Simulation summary

crystal, space group, method, remark, result, observed
HfWN2, P4/mmm, DFT-PBEsol, -, volumetric mass density 15.18 g/cm3; mean NN distance 2.201 angstrom; lattice parameter a 3.112 angstrom; lattice parameter c 4.409 angstrom; Hf-site bond length averaged over the 6 nearest neighbours 2.202 angstrom, -
BVCSi, "R3m, #160", PBE+D3(BJ), -, volumetric mass density 4.675 g/cm3; mean NN distance 1.850 angstrom; lattice parameter a 2.728 angstrom; lattice parameter c 16.84 angstrom; Si-site bond length averaged over the 13 nearest neighbours 2.510 angstrom, -
Pb2GeSiO8, P3, DFT-PBEsol, -, volumetric mass density 4.306 g/cm3; mean NN distance 1.745 angstrom; lattice parameter a 5.414 angstrom; lattice parameter c 9.771 angstrom; Pb-site bond length averaged over the 4 nearest neighbours 2.047 angstrom, -
MgLaScO4, "I4mm, #107", DFT-r2SCAN, -, volumetric mass density 5.265 g/cm3; mean NN distance 1.982 angstrom; lattice parameter a 3.809 angstrom; lattice parameter c 11.83 angstrom; Sc-site bond length averaged over the 5 nearest neighbours 2.313 angstrom, -
B2 TiRu, Pm-3m, DFT-PBEsol, -, volumetric mass density 8.758 g/cm3; mean NN distance 2.637 angstrom; lattice parameter a 3.045 angstrom; Ti-site bond length averaged over the 8 nearest neighbours 2.637 angstrom, a = 3.06 Å
Ge3C5, "P-43m, #215", DFT-PBEsol, -, volumetric mass density 5.653 g/cm3; mean NN distance 1.770 angstrom; lattice parameter a 4.338 angstrom; Ge-site bond length averaged over the 4 nearest neighbours 1.966 angstrom, -
CeMoSi, "P4/nmm, #129", DFT-PBEsol, -, volumetric mass density 7.545 g/cm3; mean NN distance 2.714 angstrom; lattice parameter a 3.881 angstrom; lattice parameter c 7.721 angstrom; Mo-site bond length averaged over the 4 nearest neighbours 2.600 angstrom, -
Ge2InGaSe5, "P3m1, #156", rev-vdW-DF2, -, volumetric mass density 5.762 g/cm3; mean NN distance 2.690 angstrom; lattice parameter a 3.908 angstrom; lattice parameter c 15.79 angstrom; mean distance between the Se site and its first-shell neighbors 2.766 angstrom, -
B2 HfCo, Pm-3m, DFT-PBEsol, not the ground state, volumetric mass density 13.09 g/cm3; mean NN distance 2.695 angstrom; lattice parameter a 3.111 angstrom; Co-site bond length averaged over the 8 nearest neighbours 2.695 angstrom, a = 3.164 Å (CsCl type)
Sc2GaN3, "I4/mmm, #139", DFT (LDA), -, volumetric mass density 5.344 g/cm3; mean NN distance 2.137 angstrom; lattice parameter a 3.099 angstrom; lattice parameter c 13.05 angstrom; Ga-site bond length averaged over the 6 nearest neighbours 2.174 angstrom, -
CoCuAl, P3m1, DFT-PBEsol, -, volumetric mass density 6.882 g/cm3; mean NN distance 2.467 angstrom; lattice parameter a 2.632 angstrom; lattice parameter c 6.009 angstrom; Cu-site bond length averaged over the 12 nearest neighbours 2.593 angstrom, -
InBAsSb, Pmm2, DFT-PBEsol, -, volumetric mass density 5.907 g/cm3; mean NN distance 2.276 angstrom; lattice parameter a 3.336 angstrom; b 4.021 angstrom; lattice parameter c 6.755 angstrom; B-site bond length averaged over the 4 nearest neighbours 2.203 angstrom, -